First-principles data

crystal; symmetry; case; functional; remark; result; measured
Ga3Te2Se; Cm; nanosheet, N = 2 layers; LDA; -; computed smallest direct gap 1.174 eV; Ga3Te2Se (alloy, C2/m): band gap = 1.78 eV (nanostructure, room-temperature photoluminescence)
Al3N2P; P3m1; Cd(Al) (next to 1 N), dopant: Cd, 8.33%; PBE; -; density of states within about 0.4 eV of the Fermi level 0.140 states/eV per atom; -
B2NAs; P1; -; revPBE+D3(BJ); -; density of states within about 0.4 eV of the Fermi level 0.165 states/eV per atom; -
Hf3Sb2S3; P-62m; (10-11) surface, 10.0 Å thick film; PBEsol; -; work function 5.10 eV; -
Zr2RuFeSe2; R3m; (11-20) surface, 8.4 Å film; PBE+U; doubtful: it includes the strain energy of another functional's geometry; surface energy 1.24 J/m²; -
B1 rubidium chloride; -; neutral Cl(i), supercell size: 32 atoms; AM05; -; largest spin moment on one atom 0.404 μB; -
In2Al3P4As; Cm; Hf(In), 1/6 substitution; PBEsol; -; "lattice constant a 6.941 Å; lattice constant b 19.98 Å; lattice constant c 4.006 Å; mean distance from the doped site to its 4 nearest neighbours 2.522 Å; change in volume per atom -0.147 %"; -
phenacite-type germanium(IV) nitride; -; C(N) (site 2 of 2), 1/16 substitution; HSE06@PBE; doubtful; computed widest gap near the Fermi level 1.794 eV; -
zinc-blende GaN; F-43m; C substituting for N, 1 in 16; SevenNet-l3i5+D3(BJ) (machine-learned potential); -; substitution energy 2.83 eV; -
Li4SO; P4/mmm; -; r²SCAN; -; highest zone-centre vibration of the computed cell 663.1 cm⁻¹; -
Zr2Rh2BiSb; R3m; -; revPBE; -; hole mass (harmonic mean over directions) 0.408 m_e; -
CaMgSe2; P4/mmm; -; LDA; -; "hole mass (harmonic mean over directions) 0.307 m_e; shear modulus (Hill average) 39.85 GPa; Young's modulus (Hill average) 98.38 GPa; Poisson's ratio (Hill average) 0.234; longitudinal speed of sound in a polycrystal 5.264 km/s; transverse speed of sound in a polycrystal 3.100 km/s"; -
rutile germanium oxide; -; (101) surface, 7.3 Å thick film; PBEsol; -; ionization energy 7.35 eV; -
Cd2AsBr; P3m1; -; PBE; -; density of states within about 0.2 eV of the Fermi level 0.136 states/eV per atom; -
ordered Sc0.5Ga0.5N; R-3m; S(N), 1/14 substitution; PBE; -; "computed widest gap near the Fermi level 1.632 eV; computed gap between filled and empty levels 0.000 eV"; -
LaYAl2O6; R32; neutral V(Al), 40-atom supercell, elemental reference states; SevenNet-l3i5 (machine-learned potential); -; formation energy 11.11 eV; -
zinc-blende GaSb; F-43m; -; LDA; -; volume 27.6 Å³ per atom; -
Fe4Co; I4/m; (110) surface, 13.5 Å thick film; BLYP; -; magnetic moment 2.47 μB per atom; -
IrPtGe2; Pmn21; -; PBE; -; computed band gap 0.00 eV; -
Nb2WCN2; Amm2; neutral Nb vacancy (next to 2 C and 4 N), 30-atom cell; PBEsol; -; "mean outward shift of the defect site's first shell of neighbours 0.117 Å; largest shift of a host atom 0.157 Å"; -
AlCu; P-6m2; Co(Cu), 1/18 substitution; r²SCAN; -; density of states within about 0.4 eV of the Fermi level 0.203 states/eV per atom; -
HfZrSiGeO8; I-4; -; PBEsol; -; volume 10.0 Å³ per atom; -
Cr2MoWN4; P2/m; -; r²SCAN; -; volume 9.1 Å³ per atom; -
YScIn2N4; P2/m; -; PBE0; -; computed band gap 3.80 eV; -
Pd5CdSe; P4/mmm; neutral Se(Cd), supercell size: 28 atoms; PBE; -; density of states within about 0.4 eV of the Fermi level 0.503 states/eV per atom; -
AgP2; P21/c; -; PET-OMAD-S (machine-learned potential); -; volume 18.3 Å³ per atom; volume = 18.76 Å³/atom (diffraction)
AlZn; P-6m2; In substituting for Al, 1 in 18; PET-OMat-S (machine-learned potential); -; substitution energy 0.62 eV; -
Cu2Al3; P-3m1; (10-10) surface, 14.4 Å thick film; PBE; -; density of states within about 0.2 eV of the Fermi level 0.331 states/eV per atom; -
SnPtSSe3; P3m1; -; PBE+D3(BJ); -; density of states within about 0.4 eV of the Fermi level 0.189 states/eV per atom; -
NbWTi2O8; Cmmm; neutral V(O) (next to 1 Nb and 2 Ti), 24-atom supercell, elemental reference states; PBEsol; -; formation energy 6.03 eV; -
Cs2PtI6; Fm-3m; Fe substituting for Pt, 1 in 4; r²SCAN+rVV10; doubtful: the moment doesn't fit the electron count, so bands are partly filled on this k-mesh; "net spin moment of the cell 5.499 μB; largest spin moment on one atom 3.826 μB"; -
KO3Br; R3m, no. 160; Rb-for-K substitution, 1/7 substitution; HSE06@PBE; -; "computed widest gap near the Fermi level 5.061 eV; computed gap between filled and empty levels 5.061 eV"; -